HgSO4 [Pmn21] was studied in r2SCAN, where its cohesive energy equals 3.56 eV per atom.
Within MACE-MPA-0 (a learned potential that was trained on PBE), at its own relaxed structure and not DFT's, aluminum tribromide [P21/c] is found to have an energy of formation of -1.12 eV/atom. Measurements on it find a formation enthalpy of -527.2 kJ/mol, or -1.366 eV/atom (298.15 K, evaluated thermochemical table).
RbSc(SeO3)2 [P63mc] was studied in LAK, where its energy of formation equals -1.93 eV/atom.
Bi4GeTe7 [P-3m1] was studied in revPBE+D3, where its lattice constant a equals 4.318 Å and its lattice constant c equals 23.432 Å. When Bi4GeTe7 (P-3m1) is measured, a = 4.352 Å (hexagonal).
Within r2SCAN0, rutile (titanium dioxide) (geometry optimized with r2SCAN) is found to have a calculated least direct gap of 4.42 eV. Measurements on it find a smallest direct gap of 3.2 eV (rutile).
Within revPBE, beta-MgMoO4 [C2/m] is found to have a calculated band gap of 3.74 eV. When MgMoO4 (C2/m) is measured, the band gap is 4.97 eV (single crystal, optical absorption edge).
rutile MnF2 [P42/mnm] was studied in PBEsol+U (remark: of the electrons alone, at long wavelengths, on the crystal relaxed again in that), where its refractive index equals 1.58 and its birefringence equals 0.0319. As measured, it has a refractive index of 1.476 (rutile, single crystal) and a size of the birefringence of 0.029 (at 632 nm).
perovskite strontium germanate was studied in PBE0, where its bulk modulus equals 196 GPa. In experiments on it, the bulk modulus is 194 GPa (powder X-ray diffraction in a diamond anvil cell).
c-Zr3N4 [I-43d] was studied in r2SCAN+D4, where its calculated least direct gap equals 1.00 eV. Experiment gives it a band gap of 1.6 eV (cubic Th3P4 type, direct; spectroscopy combined with theory, soft X-ray spectroscopy).
Within RPBE, rhombohedral tetracesium lead hexabromide (remark: the highest of several in any direction) is found to have a LO phonon at Γ of 110 cm⁻¹.
Within PBE, KTO [Pm-3m] (remark: the highest of several) is found to have a LO phonon at Γ of 759 cm⁻¹.
ilmenite (iron(II) titanate) was studied in revTPSS, where its spin moment of Fe equals 3.40 μB. As measured, FeTiO3 (R-3) has an ordered moment of 4 μB (ilmenite, for Fe).
Within r2SCAN, Ni2Mo3O8 [P63mc] is found to have a volume of 10.8 Å³/atom.
Within PBE, GdPd [Cmcm] is found to have a volume of 23.2 Å³/atom. As measured, it has a volume of 22.41 Å³/atom (diffraction).
half-Heusler MnIrSn was studied in r2SCAN+rVV10 (remark: in its own antiferromagnetic order), where its net moment equals 0.00 μB/atom.
rock salt silver bromide [Fm-3m] (geometry optimized with r2SCAN) was studied in r2SCAN with independent particles and G0W0's gap, at long wavelengths, where its refractive index equals 2.20 and its birefringence equals 0.000. In experiments on it, the refractive index is 2.2 (mid-IR optics).
Within HSE06, osmium sesquisilicide [Pbcn] is found to have an energy of formation of -0.59 eV/atom. As measured, it has a formation enthalpy of -49.5 kcal/mol (298 K).
Within BLYP, sodium bromate [P213] is found to have a bulk modulus of 23 GPa. Experiment gives it a bulk modulus of 30.8 GPa (298 K, adiabatic).
Within MS2, rock-salt RbF [Fm-3m] is found to have a longitudinal speed of sound of 3.52 km/s, a transverse speed of sound of 1.93 km/s and a Debye temperature of 225 K. When it is measured, the longitudinal speed of sound is 3.42 km/s (rock salt, polycrystal), the transverse speed of sound is 1.828 km/s (rock salt, 295 K, Hill average of single-crystal constants, ultrasonic pulse) and the Debye temperature is 222 K (rocksalt, from elastic constants, zero-temperature value from experimental elastic constants).
Within HSE06+D3, manganese distannide [I4/mcm] is found to have a lattice constant a of 6.689 Å and a lattice constant c of 5.536 Å. When MnSn2 (I4/mcm) is measured, a = 6.66, c = 5.44 Å (CuAl2 type, X-ray diffraction).
lutetium monosilicide [Cmcm] was studied in PBEsol, where its volume equals 19.4 Å³/atom.
Within B3LYP, Ni31Si12 [P321] is found to have a volume of 11.1 Å³/atom. In experiments on it, the volume is 11.01 Å³/atom (diffraction).
Within SCAN, FeB-type manganese monoboride [Pnma] is found to have an energy of formation of -0.43 eV/atom. Measurements on it find a formation enthalpy of -75.3 kJ/mol (298 K).
potassium metaborate [R-3c] was studied in vdW-DF-cx, where its lattice constant a equals 12.816 Å and its lattice constant c equals 7.184 Å. Experimentally, it has a = 12.79, c = 7.33 Å.